Crystal; Space group; System; experimental value; Functional; Remark; Result
RbAgBr2; No. 129; -; -; DFT-PBEsol; -; "lowest zone-centre optic mode frequency (negative when imaginary) 22.54 cm^-1; average ε∞ 3.651; isotropically averaged refractive index n(λ → ∞) 1.911; optical anisotropy Δn (ne − no) -0.084"
MgCdZn3S5; R3m; +2% uniaxial strain along [1-100], other dimensions held; -; DFT-PBEsol; -; "ΔE vs. the undeformed cell 2.657 meV per atom; uniaxial normal stress (compression negative) 2.016 GPa"
LiO; No. 189; ε_[1-100] = +3%, uniaxial; unstrained LiO (P63/mmc): optical gap = 3.0 eV (powder, 295 K, UV/Vis diffuse reflectance); hybrid DFT (HSE06); -; calculated band gap Eg 4.12 eV
KNaMgTe2; No. 119; -; -; DFT-PBEsol; without LO-TO splitting; maximum zone-center phonon frequency (no LO-TO splitting) 247 cm^-1
NaC; No. 71; -; volume = 18.05 Å³/atom (diffraction); WC; -; average volume per atom 17.6 A^3/atom
In2Ga2AlAs4P; No. 8; -; -; MACE-MPA-0+D3(BJ) (machine-learned potential); -; E_f -0.28 eV atom⁻¹
SrRhIrGe2; No. 119; -; -; WC; -; electronic density of states near the Fermi level (within about 0.2 eV) 0.288 states/eV per atom
CaCdOSe; No. 186; -; -; PBEsol+D3; -; calculated band gap Eg 1.08 eV